Calculated properties

According to r2SCAN+U, SrNiHf2O6 in P212121 (remark: the magnetic order is undecided) has a largest atomic magnetic moment of 1.70 Bohr magnetons, a μ0M of 0.18 T and a ferromagnetic stabilization energy relative to the lowest competing magnetic order of 0.0 meV per magnetic atom.
At the r2SCAN meta-GGA level, CaTi2CN2 in P-3m1 shows a crystal density of 4.41 g/cc, an E_hull (compound itself excluded from the hull) of 61 meV atom⁻¹, an E_coh of 6.15 eV/atom and a total DOS at the Fermi energy of 0.10 per eV per atom.
According to r2SCAN meta-GGA, orthorhombic Sr₂LaAlO₅ in Fmmm has a heat of formation of -3.32 eV/atom.
According to r2SCAN meta-GGA, cubic NiPt in Fm3̄m (spin polarisation off) has a heat of formation of 0.51 eV/atom. In experiments on NiPt (P4/mmm), the formation enthalpy is -19 kJ/mol (298 K, calorimetry).
At the r2SCAN+U level, Zn2GaMoO5 in P3m1 shows a shear modulus of 53 GPa and a Young's modulus of 146 GPa.
According to r2SCAN+rVV10, orthorhombic KNaPdTe₂ in Cmc2₁ has a heat of formation of -0.85 eV/atom.
According to r2SCAN+rVV10, monoclinic ZrMo₂O₈ in C2/m has a net magnetization of 0.00 μ_B/atom.
At the r2SCAN meta-GGA level, In2MoO6 in P212121 shows a V/N of 12.3 A^3/atom.
At the r2SCAN meta-GGA level, tetragonal ScMnAu₄ in P4/mmm shows a heat of formation of -0.57 eV/atom.
At the r2SCAN meta-GGA level, a tetragonal KBaAuTe(1 0 1) slab in P4/nmm shows an IP of 3.95 eV.
At the r2SCAN+rVV10 level, orthorhombic ZrRuS₄ in Pnma (spin polarisation off) shows a calculated bandgap of 0.50 eV.
According to r2SCAN meta-GGA, orthorhombic Sc₂Sn in Pnma has a V/N of 24.2 A^3/atom.
At the r2SCAN meta-GGA level, monoclinic CaGa₅Si₃ in P2₁/m shows a V/N of 20.4 A^3/atom.
According to r2SCAN+rVV10, orthorhombic MgAlSb in Cmcm has a net magnetization of 0.00 μ_B/atom.
At the the learned potential PET-MAD, at its own relaxed structure and not DFT's level, tetragonal YIF₈ in I4̄m2 shows a mean atomic volume of the MLFF-optimized structure of 13.24 A^3/atom, a ML-potential energy of formation for structures optimised with the same potential of -2.625 eV/atom and a ML-potential decomposition energy (negative if stable, all structures relaxed with the same potential) of 159 meV atom⁻¹.
At the HSE06 hybrid DFT level, triclinic SrCuS₂O₆ in P1̄ shows a calculated bandgap of 1.96 eV.